First-principles data

| Compound | Space group | System | Functional | Remark | Result | lab value |
|---|---|---|---|---|---|---|
| LiAg2Ge | Fm-3m | - | MACE-MPA-0 (machine-learned potential) | - | V/N 16.5 Å³/atom | volume = 15.82 Å³/atom (diffraction) |
| YRh₂ | Fd3̄m, no. 227 | neutral Y vacancy (VY), 24-atom cell, Rh-rich | GGA-PBE | doubtful: it includes the strain energy of another functional's geometry | formation enthalpy 0.52 eV | - |
| SnPtS₂Se₂ | P2/m, no. 10 | nanosheet, 2 layers | PBE+D3(BJ) | - | conduction band minimum below the vacuum level 4.67 eV | - |
| In₃AlS₆ | R3, no. 146 | Sn-on-In substitution (SnIn) (site 1 of 3), 1 in 9 | r²SCAN | doubtful: the moment doesn't fit the electron count, so bands are partly filled on this k-mesh | total magnetic moment per cell 0.875 Bohr magnetons; maximum local spin moment 0.203 Bohr magnetons | - |
| TiGeSi | F222, no. 22 | (1 1 0) surface plane, 8.5 Å film | GGA-PBE | - | electron work function 3.98 eV | - |
| In₄Al₃GaAs₄Sb₄ | R3m, no. 160 | - | PBEsol+D3(BJ) | doubtful: it includes the strain energy of another functional's geometry | InGaAsSb–InAlAsSb mixing energy (R3m endmembers as reference) 0.599 meV/atom | - |
| CdZn₅Te₃Se₃ | Cm, no. 8 | - | GLLB-SC | - | electron effective mass 0.12 m_e | - |
| Al₃NPAs | P3m1, no. 156 | (112̄0) surface plane, 7.3 Å film | GGA-PBE | - | calculated band gap Eg 1.36 eV | - |
| B2 CoTi | Pm3̄m, no. 221 | (1 1 0) surface plane, 16.9 Å film | GGA-PBE | - | nearest-neighbor distance averaged over all atoms 2.531 Å; slab thickness d between the centres of the outermost atoms 14.86 Å; closest atom–atom distance 2.377 Å | - |
| germanium(II) oxide | P4/nmm, no. 129 | nanosheet, 3 layers | r2SCAN+rVV10 | - | cleavage energy Ecl 0.65 J m⁻² | - |
| HfTiSi₃Ge | Cm, no. 8 | neutral Ge vacancy (VGe) (next to 4 Hf, 2 Si and 2 Ti), 24-atom cell | BLYP | - | average DOS within approximately ±0.4 eV of the Fermi level 0.314 states/eV per atom | - |
| Hf₃ZrN₄ | P4/mmm, no. 123 | Mo-on-Zr substitution (MoZr), 1 in 4 | PET-MAD-S 1.6 (machine-learned potential) | - | substitution energy 3.23 eV | - |
| Zn₆S₂Se₃Te | P3m1, no. 156 | As-on-Se substitution (AsSe) (site 1 of 3), 1 in 9 | r²SCAN | - | a-axis lattice constant 3.977 Å; length of lattice vector c 19.74 Å; average distance from the dopant site to its 4 nearest neighbors 2.383 Å; relative change in volume per atom -0.222 % | - |
| Ga3AlN3As | P3m1 | C substituting for N (site 1 of 6), 16.7% C | GGA-PBE | - | average DOS within approximately ±0.4 eV of the Fermi level 0.126 states/eV per atom | - |
| Zn₂SeTe | P2, no. 3 | Br-on-Te substitution (BrTe) (site 1 of 2), 1 in 6 | GGA-PBEsol | - | substitution energy 0.07 eV | - |
| WSiC₂ | P3m1, no. 156 | (112̄0) surface plane, 4.6 Å film | r²SCAN | - | average DOS within approximately ±0.2 eV of the Fermi level 0.401 states/eV per atom | - |
| Heusler TiRu₂Al | - | neutral Ti-on-Ru antisite (TiRu), 32-atom cell | DFT-LDA | doubtful | average DOS within approximately ±0.4 eV of the Fermi level 0.598 states/eV per atom | - |
| Al₂PAs | R3m, no. 160 | (112̄0) surface plane, 9.9 Å film | DFT-LDA | - | calculated band gap Eg 0.78 eV | - |
| SnSi₅C₆ | P3m1, no. 156 | B-on-C substitution (BC) (site 6 of 6), 1 in 24 | DFT-LDA | - | calculated widest DOS gap near the Fermi level EF 1.133 eV; calculated occupied-unoccupied gap 0.000 eV | - |
| MnPBr | Pca2₁, no. 29 | (1 0 0) surface plane, 8.8 Å film | DFT-LDA | not the ground state; doubtful: it includes the strain energy of another functional's geometry | surface energy per unit area 0.60 J m⁻² | - |
| Pt₃PdGeSi₃ | Pm, no. 6 | - | GGA-PBEsol | - | average DOS within approximately ±0.4 eV of the Fermi level 0.254 states/eV per atom | - |
| Hf3SeS4Te | - | sheet | GGA-PBE | - | nearest-neighbor distance averaged over all atoms 2.600 Å; thickness excluding van der Waals radii 3.505 Å; a-axis lattice constant 6.441 Å; unit cell dimension b 11.14 Å; average distance from Se to its 3 nearest neighbors 2.689 Å; average distance from S to its 3 nearest neighbors 2.548 Å | - |
| δ-TaNi₃ | - | - | GGA-PBEsol | - | formation energy per atom -0.38 eV per atom | - |
| nickel monoaluminide | R3̄m, no. 166 | - | GGA-PBEsol | - | V/N 12.2 Å³/atom | NiAl (Pm-3m): volume = 11.96 Å³/atom (diffraction) |
| InGaB₂N₄ | I4̄, no. 82 | neutral B vacancy (VB) (site 2 of 2), 32-atom cell | WC | - | total magnetic moment per cell 3 Bohr magnetons; maximum local spin moment 0.515 Bohr magnetons | - |
| YSc2InN4 | I-4m2 | neutral In vacancy, under -0.75% of biaxial strain in the (001) plane, 40-atom cell | GGA-PBEsol | doubtful: the moment doesn't fit the electron count, so bands are partly filled on this k-mesh | total magnetic moment per cell 1.491 Bohr magnetons; maximum local spin moment 0.171 Bohr magnetons | - |
| TaMo | Cmmm, no. 65 | (1 0 0) surface plane, 9.7 Å film | GGA-PBE | - | electron work function 3.87 eV | - |
| TiZrCN | P4/mmm | - | GGA-PBEsol | - | V/N 11.1 Å³/atom | - |
| FeNiB₂ | P2₁/m, no. 11 | (0 1 0) surface plane, 7.5 Å film | GGA-PBEsol | doubtful: the gap is so narrow that the bands may be crossed or inverted | calculated band gap Eg 0.08 eV | - |
| TaNbC | P3m1 | - | PET-OMat-S (machine-learned potential) | - | lowest zone-centre optic mode frequency (negative when imaginary) 140.3 cm^-1 | - |
| LaPtGe | I4₁md, no. 109 | (1 1 0) surface plane, 7.5 Å film | GGA-PBEsol | - | surface energy per unit area 1.15 J m⁻² | - |
| InHF₂ | P4/mmm, no. 123 | O-on-F substitution (OF), 12.5% O | DFT-LDA | - | calculated widest DOS gap near the Fermi level EF 0.325 eV; calculated occupied-unoccupied gap 0.000 eV | - |